Computed values

orthorhombic TaPF [Cmmm] / PW91 / volume 16.5 Å³ per atom
Al3PAs2 [P3m1] / DFT (LDA) / formation energy -0.51 eV per atom
tetragonal Zn5S2Se2Te [I-4m2] / DFT-PBE / volume 23.3 Å³ per atom
Sn3SSe5 [R3], -0.75% biaxial strain in the (0001) plane / PBE+D3(BJ) / lattice constant a 6.552 Å / lattice constant c 18.08 Å / density 5.802 g/cm³ / mean distance to the nearest neighbour 2.664 Å / shortest distance from Sn to its first shell of neighbours 2.603 Å / longest distance from Sn to its first shell of neighbours 2.726 Å
hcp Ca [P63/mmc] / DFT (LDA) / calculated band gap 0.00 eV; vs lab value: Ca (fcc, Fm-3m): band gap = 0 eV (a metal, no gap)
trigonal ZnSiSb2 [P3m1], +3.6% [0001] uniaxial strain, lateral dimensions fixed / DFT (LDA) / density of states within about 0.2 eV of the Fermi level 0.295 states/eV per atom / energy relative to the unstrained cell 11.48 meV/atom / uniaxial stress, positive in tension 3.587 GPa
tetragonal MgHfO3 (magnesium hafnate) [P4mm] / PBE+D3(BJ) (remark: doubtful) / hole mass (harmonic mean over directions) 1.799 m_e
beta-Sn [I41/amd] / MACE-MPA-0 (machine-learned potential) / shear modulus (Hill average) 12.09 GPa / Young's modulus (Hill average) 33.32 GPa / elastic constant C11 69.40 GPa / elastic constant C12 42.58 GPa / elastic constant C13 26.65 GPa / elastic constant C33 80.26 GPa; vs lab value: shear modulus = 17.2 GPa, Young's modulus = 54 GPa (β), C11 = 75.29 GPa (white tin, single crystal, 288 K), C12 = 59.8 GPa (tetragonal, single crystal, 298 K), C13 = 39.1 GPa (tetragonal, single crystal, 298 K), C33 = 90.6 GPa
zinc-blende ZnSe [F-43m] / DFT-PBEsol / bulk modulus 64 GPa; vs lab value: bulk modulus = 62.4 GPa
MoNi3 [Pmmn] / DFT-r2SCAN / density of states within about 0.2 eV of the Fermi level 0.718 states/eV per atom
tetragonal AlGaBi2 [P4/mmm] / PET-OMAD-S (machine-learned potential) / volume 24.8 Å³ per atom
MoTe2 (molybdenum(IV) telluride), two-dimensional structure / HSE06@PBE / electron affinity 3.29 eV
Sc5C3N [P63mc], at 1.5 GPa / MACE-MPA-0 (machine-learned potential) / volume 15.0 Å³ per atom
orthorhombic HfZr2TiN4 [Pmm2], uniaxially strained by +1.5% along [100] / PW91 / density of states within about 0.2 eV of the Fermi level 0.377 states/eV per atom
orthorhombic HfTa2ZrSi4 [Pmm2], (001)-plane biaxial strain: -1% / DFT-r2SCAN / lattice constant a 3.011 Å / lattice constant b 8.421 Å / lattice constant c 5.305 Å / density 9.185 g/cm³ / mean distance to the nearest neighbour 2.707 Å / shortest distance from Si to its first shell of neighbours 2.674 Å
cubic Sr2SnZrO6 [Fm-3m] / DFT-PBEsol (remark: doubtful) / hole mass (harmonic mean over directions) 1.206 m_e
orthorhombic LaNiGa2 [Cmmm], uniaxially strained by +2.4% along [010] / PET-OMat-S (machine-learned potential) / volume 20.2 Å³ per atom
tetragonal CdPbSe2 [P4mm], 2 GPa / DFT (LDA) / density of states within about 0.2 eV of the Fermi level 0.209 states/eV per atom / mean Fermi velocity 4.786 10⁵ m/s
trigonal Al2PAs [P3m1] / PET-OMAD-S+D3(BJ) (machine-learned potential) / lowest optical phonon at the zone centre (negative if imaginary) 74.39 cm⁻¹
Mg3ZnO4 [R-3m], -3% biaxial strain in the (0001) plane, other dimensions held / SevenNet-0+D3(BJ) (machine-learned potential) / energy relative to the unstrained cell 22.65 meV/atom / mean in-plane stress, positive in tension -14.09 GPa
RuTiCN [P63mc] / MACE-MPA-0 (machine-learned potential) / formation energy -0.34 eV per atom
hexagonal HfTa3 [P-6m2] / PET-OMAD-S (machine-learned potential) / volume 18.8 Å³ per atom
monoclinic SnSiGe2 [Pm], uniaxially strained by +2% along [001] / DFT-PBEsol / longest distance from Sn to its first shell of neighbours 2.662 Å / mean transverse strain -0.321 %
SnGeO4 [Cmmm] / DFT-PBE / volume 11.1 Å³ per atom
tetragonal PbF2 (plumbous fluoride) [P4_12_12], lattice parameters set to SnF2 values / HSE06@PBE / calculated band gap 5.41 eV; vs lab value: unstrained PbF2 (CaF2 type, Fm-3m): band gap = 5.0 eV (approximate)
tetragonal CoNiAl2 [P4/mmm] / revTPSS (remark: doubtful: it includes the strain energy of another functional's geometry) / formation energy -0.62 eV per atom
Nb3VC2 [P3m1], +1.2% shear strain between [0001] and [11-20] / PET-OMat-S (machine-learned potential) / lowest optical phonon at the zone centre (negative if imaginary) 53.04 cm⁻¹
kesterite copper zinc tin selenide / PET-OMat-S+D3(BJ) (machine-learned potential) / volume 22.9 Å³ per atom; vs lab value: Cu2ZnSnSe4 (I-42m): volume = 22.93 Å³/atom (diffraction)
tetragonal Pt2NI [P-4m2] / SCAN / density of states within about 0.2 eV of the Fermi level 0.350 states/eV per atom / mean Fermi velocity 2.626 10⁵ m/s
SbB7P8 [Pmm2] / r2SCAN+D3(BJ) / formation energy 0.25 eV per atom
rhombohedral graphite (carbon) [R-3m], initialized in form 1 of R-3m / r2SCAN+rVV10 / energy relative to the P63/mmc structure 0.27 meV/atom
orthorhombic Cd2HgTe3 [C222], (001)-plane biaxial strain: +3% / DFT-PBE / energy relative to the unstrained cell 6.513 meV/atom / mean in-plane stress, positive in tension 0.987 GPa